USi3 (Pm-3m): calculated and measured properties

Volume
- calculated, PBE0: 16.2 Å³/atom
- calculated, SCAN: 15.71 Å³/atom
- calculated, CHGNet 0.3.0 (machine-learned potential): 16.33 Å³/atom
- calculated, MACE-MPA-0 (a learned potential that was trained on PBE), at its own relaxed structure and not DFT's: 16.33 Å³/atom
- calculated, LDA: 15.6 Å³/atom
- calculated, HSE06: 15.86 Å³/atom
- calculated, PBE: 16.3 Å³/atom
- calculated, optB86b-vdW: 16.27 Å³/atom
- calculated, PBEsol: 15.82 Å³/atom
- calculated, BEEF-vdW: 16.28 Å³/atom
- calculated, PET-OMat-S (machine-learned potential): 16.23 Å³/atom
- calculated, r2SCAN: 16.09 Å³/atom
- calculated, r2SCAN+D4: 16.1 Å³/atom
- calculated, r2SCAN+rVV10: 15.97 Å³/atom
- experiment: 16.36 Å³/atom (diffraction)
- experiment: 16.44 Å³/atom (diffraction)

Lattice constant a
- calculated, HSE06: 4.019 Å
- calculated, r2SCAN+rVV10: 4.015 Å
- calculated, r2SCAN-L: 4.028 Å
- calculated, vdW-DF3-opt2: 4.02 Å
- calculated, revPBE+D3: 3.941 Å
- calculated, r2SCAN0: 4.046 Å
- calculated, r2SCAN: 4.007 Å
- calculated, LAK: 4.048 Å
- calculated, revTPSS: 3.976 Å
- calculated, PBE0: 4.016 Å
- calculated, LDA: 3.966 Å
- calculated, PBEsol: 3.985 Å
- calculated, PBE: 4.023 Å
- calculated, optB88-vdW: 4.059 Å
- experiment: 4.035 Å (Cu3Au type)
- experiment: 4.04 Å (AuCu3 type, given as U-U distance)

Band gap
- calculated, r2SCAN: 0.00 eV
- calculated, PBEsol+SOC: 0.00 eV
- calculated, OFR2: 0.00 eV
- calculated, LDA: 0.00 eV
- calculated, LDA+SOC: 0.00 eV
- calculated, N12: 0.00 eV
- calculated, r2SCAN+rVV10: 0.00 eV
- calculated, LDA (VWN): 0.00 eV
- calculated, PBE: 0.00 eV
- calculated, rVV10: 0.00 eV
- calculated, PBEsol: 0.00 eV
- calculated, HSE06: 0.00 eV
- calculated, HSEsol: 0.00 eV
- calculated, r2SCAN-L: 0.00 eV
- experiment: 0 eV (a metal, no gap)

Formation energy
- calculated, rVV10: -0.292 eV/atom
- calculated, HSEsol: -0.438 eV/atom
- calculated, r2SCAN+D3: -0.341 eV/atom
- calculated, LDA: -0.395 eV/atom
- calculated, PET-OMATPES (a learned potential that was trained on r2SCAN), at its own relaxed structure and not DFT's: -0.285 eV/atom
- calculated, PBE: -0.378 eV/atom
- calculated, LAK: -0.216 eV/atom
- calculated, PBEsol: -0.436 eV/atom
- calculated, r2SCAN+D4: -0.336 eV/atom
- calculated, HSE06: -0.424 eV/atom
- calculated, r2SCANh: -0.361 eV/atom
- calculated, PBE0: -0.433 eV/atom
- calculated, SCAN: -0.206 eV/atom
- calculated, r2SCAN: -0.307 eV/atom
- experiment: -130.5 kJ/mol, or -0.3381 eV/atom (formation enthalpy, cubic, 298 K)
- experiment: -31.2 kcal/mol, or -0.338 eV/atom (formation enthalpy, 298 K)
- experiment: -132.2 kJ/mol, or -0.3425 eV/atom (formation enthalpy, direct-reaction calorimetry)
- experiment: -31.6 kcal/mol, or -0.343 eV/atom (formation enthalpy, 298 K)

Density
- calculated, PBEsol: 8.46 g/cm³
- calculated, r2SCAN: 8.2 g/cm³
- calculated, PBE: 8.21 g/cm³
- experiment: 8.15 g/cm³ (cubic, theoretical density)
- experiment: 8.12 g/cm³ (X-ray)
- experiment: 8.11 g/cm³